| formula | symmetry | system | theory | remark | result | expt. |
|---|---|---|---|---|---|---|
| Hf3Te | Pm-3m | - | LDA | - | cell volume per atom 20.1 Å3/atom | - |
| Hf4GeC3 | Pm-3m | - | PBEsol | - | incompressibility 205 GPa | - |
| cadmium selenide (CdSe) | P4$_{2}$/mnm | +2.4% shear strain between [110] and [001] | HSE12 | without LO-TO splitting | maximum zone-center phonon frequency (no LO-TO splitting) 192 cm-1 | - |
| Mo3CuAl2 | P2/m | - | r²SCAN | - | ρ$_{calc}$ 7.660 g/cm^3; mean nearest-neighbor separation 2.588 Å; lattice constant a 4.936 Å; unit-cell parameter b 2.668 Å; lattice parameter c 6.711 Å; β angle of the conventional unit cell 96.23 deg | - |
| Au$_{2}$CuZn | P4/mmm | - | LAK | - | density of electronic states g(E) within roughly 0.2 eV on either side of the Fermi level 0.258 states/eV per atom | - |
| ordered ZnS$_{0.4}$Se$_{0.6}$ | Imm2 | +1.2% uniaxial strain along [010] | AM05 | - | computed minimum vertical band gap 1.478 eV | ZnS0.4Se0.6 (alloy, F-43m): band gap = 2.83 eV (film, optical transmittance) |
| SnB2O3Br2 | P31m | - | rVV10 | - | softest optical mode frequency at q = 0 (negative if unstable) -113.5 cm-1 | - |
| Cs$_{2}$PbBr$_{4}$ | C2/m | +1% biaxial strain in the (010) plane | PBEsol | - | energy relative to the unstrained structure 0.642 meV per atom; average in-plane stress (tensile positive) 0.265 GPa | - |
| In$_{2}$PbBr$_{2}$I$_{2}$ | C2/m | +0.8% biaxial strain in the (100) plane | r²SCAN | - | softest optical mode frequency at q = 0 (negative if unstable) 23.11 cm-1; average high-frequency dielectric constant 5.846; isotropically averaged refractive index n(λ → ∞) 2.418 | - |
| ordered Ba$_{0.5}$Sr$_{1.5}$MgAsP | Cm | - | PBEsol | - | m$_{h}$* (harmonic average over directions) 0.426 m0; highest Gamma-point phonon wavenumber of the calculated cell 311.3 cm-1; E$_{mix}$ (ref. BaSr$_{3}$Mg$_{2}$As$_{4}$ and BaSr$_{3}$Mg$_{2}$P$_{4}$, both Cm) -4.591 meV per atom | - |
| CuAu$_{5}$Ga$_{2}$ | I4/mmm | - | HSE03 | - | density of electronic states g(E) within roughly 0.4 eV on either side of the Fermi level 0.254 states/eV per atom | - |
| Hf$_{4}$Ga$_{3}$Si$_{5}$ | Cm | - | PBEsol | - | Debye temperature from elastic wave velocities 419.3 K | - |
| Nb$_{4}$Li$_{3}$ | P6/mmm | - | MS-PBEl | - | cell volume per atom 16.3 Å3/atom | - |
| Cs$_{2}$SnCl$_{3}$I | I4mm | - | PBEsol | doubtful | softest optical mode frequency at q = 0 (negative if unstable) 15.73 cm-1 | - |
| MnWPt$_{10}$ | C2/m | - | PBEsol | not the ground state | near-E$_{F}$ spin polarization 7.62 %; VRH shear modulus G 96.49 GPa; E$_{VRH}$ 259.3 GPa; highest Gamma-point phonon wavenumber of the calculated cell 217.8 cm-1; largest atomic spin magnetic moment 3.811 μB; Poisson's ratio (Hill) 0.344 | - |
| MgCd$_{2}$Te$_{3}$ | Cmc2$_{1}$ | - | r²SCAN | - | softest optical mode frequency at q = 0 (negative if unstable) 31.22 cm-1; average high-frequency dielectric constant 6.350; isotropically averaged refractive index n(λ → ∞) 2.520 | - |
| zincblende aluminum phosphide | F-43m | -1.6% biaxial strain in the (111) plane | PBEsol | - | cell volume per atom 20.0 Å3/atom | - |
| Ni$_{3}$PdC | Pm-3m | - | r²SCAN | - | computed energy band gap 0.00 eV | - |
| ordered Hf$_{0.5}$Ti$_{0.5}$TaN | Pm | - | r²SCAN | - | ρ$_{calc}$ 12.69 g/cm^3; mean nearest-neighbor separation 2.139 Å; lattice constant a 4.894 Å; unit-cell parameter b 3.026 Å; lattice parameter c 5.449 Å; β angle of the conventional unit cell 91.07 deg | - |
| Cs$_{4}$KCuO$_{2}$Te | P4/mmm | - | r²SCANh | - | computed energy band gap 1.74 eV | - |
| Mg$_{2}$ZnO$_{3}$ | I4/mmm | at 4 GPa | r²SCAN | - | lattice constant a 2.968 Å; lattice parameter c 12.57 Å; ρ$_{calc}$ 4.859 g/cm^3; mean nearest-neighbor separation 2.085 Å; shortest Mg nearest-neighbour distance 2.082 Å; longest Mg–X distance (X = first-shell neighbor) 2.099 Å | - |
| In3P2As | P-3m1 | - | optB88-vdW | - | cell volume per atom 22.3 Å3/atom | - |
| Zr$_{2}$Ir$_{2}$BiSb | P-4m2 | - | r²SCAN | - | cell volume per atom 21.7 Å3/atom | - |
| TeO2 | C2 | - | HSE12 | - | computed energy band gap 4.24 eV | TeO2 (α, P41212): optical gap = 3.75 eV |